When ZnS (P63mc) is calculated with Stillinger-Weber (force field), the volume is 19.8 Å³/atom. Experiment gives it a volume of 19.78 Å³/atom (16-layer polytype, diffraction). We ran DFT-PBE on orthorhombic ordered Hf0.25Ti0.75Si (Pmmm) (biaxial ε∥ = +4.5%, (010) plane) and found that its volume is 15.6 Å³/atom.